compound & space group & case & method & remark & result & observed \\
\hline
PtCoSi$_4$ & #166 & (11-20) face, 5.8 Å thick film & PBE & - & DOS near E$_F$ (about ±0.2 eV) 0.459 states/eV per atom & - \\
shandite Ni$_3$Pb$_2$S$_2$ & - & neutral Pb vacancy (V$_{Pb}$) (8-fold site), 28-atom supercell & r²SCAN & - & mean outward NN displacement Δr around the defect 0.040 Å; largest displacement of a host atom 0.048 Å & - \\
aluminum diboride & - & thin (10-11)-oriented layer, t ≈ 12 Å, outermost Al atoms replaced with Zr & PBE & - & vacuum work function 3.85 eV & - \\
In & I4/mmm & (001) surface, 13.6 Å film & PBEsol & - & average nearest-neighbor distance 3.270 Å; slab thickness between the outermost nuclei 11.32 Å & - \\
GaAlNP & #160 & Ga-site Sn (Sn$_{Ga}$), site fraction 1/7 & PBE+D3(BJ) & doubtful: it includes the strain energy of another functional's geometry & ΔE$_{sub}$ 0.81 eV & - \\
alpha-PbO2-type titanium dioxide & - & O-site Cl (Cl$_{O}$), site fraction 1/16 & SevenNet-0 (machine-learned potential) & - & ΔE$_{sub}$ 3.23 eV & - \\
layered hexagonal aluminum nitride & - & (0001) face, 10.5 Å thick film & LDA & - & ionization potential 5.67 eV & AlN (P63mc): ionisation energy 9.5 eV (air-exposed epitaxial film, unchanged after sputter and anneal, synchrotron ARUPS) \\
ordered Mo$_{0.5}$W$_{0.5}$S$_2$ & - & free-standing 2D crystal & PBEsol & - & ionization potential 5.82 eV & - \\
LiAuO & #139 & (100) face, 13.8 Å thick film & PBE & - & surface energy γ 1.60 J/m^2 & - \\
HgPb$_2$SnS$_4$ & #10 & - & AM05 & - & calculated E$_{gap}$ 0.00 eV & - \\
HfVTe$_4$ & #10 & free-standing 2D crystal, 2 monolayers & rev-vdW-DF2 & - & total magnetic moment per atom 0.23 μ_B/atom & - \\
CoWP & #62 & (001) face, 13.4 Å thick film & r²SCAN & - & calculated E$_{gap}$ 0.00 eV & - \\
Fe$_3$Pt$_4$Ni$_5$ & #47 & Pt-site Zn (Zn$_{Pt}$) (site 1 of 2), 12.5% Zn-doped & LDA & - & DOS near E$_F$ (about ±0.4 eV) 0.989 states/eV per atom; spin polarization P close to the Fermi level -54.97 %; total spin magnetic moment of the cell 26.68 μ_B; largest local spin magnetic moment μ$_{spin}$ 3.051 μ_B & - \\
γ-lithium aluminate & - & (001) face, 4.7 Å thick film & WC & - & CBM depth below vacuum 2.56 eV & - \\
β-indium monoselenide & #194 & free-standing 2D crystal, 1-layer-thick film & PBE+D3(BJ) & - & CBM depth below vacuum 4.37 eV & InSe (layered, R3m): electron affinity 4.45 eV (few layers) \\
rutile SnO2 & P42/mnm & (001) surface, 9.6 Å film & vdW-DF-cx & - & CBM depth below vacuum 6.04 eV & SnO2 (P42/mnm): electron affinity 4.8 eV \\
Cd$_3$Zn$_3$S$_5$Te & #156 & - & LDA & - & calculated HOMO-LUMO gap 0.109 eV & - \\
ordered CoGe$_{0.5}$Si$_{0.5}$ & #4 & - & r²SCAN & - & minimum atomic pair distance r$_{min}$ 2.301 Å & - \\
hafnium silicate & #65 & (010) face, 9.8 Å thick film & BLYP & - & CBM depth below vacuum 5.57 eV & - \\
TiZr$_2$N$_3$ & #164 & neutral Zr vacancy (V$_{Zr}$), pure-element reservoirs, 24-atom supercell & MACE-MPA-0 (machine-learned potential) & - & defect formation energy 3.08 eV & - \\
wurtzite zinc sulfide & #186 & (10-10) face, 9.8 Å thick film & HSE06@PBE & - & calculated E$_{gap}$ 3.51 eV & bulk ZnS (2H, P63mc): band gap 3.91 eV (2 K, gap at Gamma) \\
ordered W$_{0.5}$Mo$_{0.5}$O$_3$ & #103 & - & HSE03 & - & calculated largest E$_g$ near the Fermi energy 1.654 eV; calculated HOMO-LUMO gap 1.654 eV & - \\
titanium monosilicide & #65 & (010) face, 4.1 Å thick film & PBE & - & vacuum work function 3.36 eV & - \\
PdAuSn$_8$ & #21 & - & PBE & - & heat of formation -0.15 eV/atom & - \\
ordered InAl$_{0.5}$Ga$_{0.5}$S$_3$ & #146 & - & HSE06@PBE & - & calculated E$_{gap}$ 1.89 eV & - \\
SrMg$_2$FeH$_8$ & #164 & - & HSE06 & - & calculated largest E$_g$ near the Fermi energy 3.772 eV; calculated HOMO-LUMO gap 3.772 eV & - \\
ordered PtS$_{0.8}$Se$_{1.2}$ & #1 & neutral Pt vacancy (V$_{Pt}$) (site 4 of 5), 30-atom supercell & PBE+D3(BJ) & - & mean outward NN displacement Δr around the defect 0.082 Å; largest displacement of a host atom 0.149 Å & - \\
Bi2MoO8Ti & C2, #5 & neutral O vacancy defect (site 2 of 4), 24-atom supercell, elemental reference states & LDA & doubtful: it includes the strain energy of another functional's geometry & defect formation energy 4.20 eV & - \\
Sn2S3Te & R-3m & - & PET-OMAD-S (machine-learned potential) & - & highest Γ-point phonon frequency of the simulation cell 288.5 cm^-1 & - \\
Sn$_3$PtSe$_8$ & #166 & - & PBEsol & doubtful: the gap is so narrow that the bands may be inverted & directionally averaged hole effective mass (harmonic mean) 0.808 m₀ & - \\
Na2Cd3Se2S2 & Cmm2 & - & PBEsol & - & V/N 26.0 A^3/atom & - \\
rock-salt KCl & Fm-3m & - & PBEsol & - & lattice parameter along the a axis 6.217 Å & a = 6.293 Å (sylvite) \\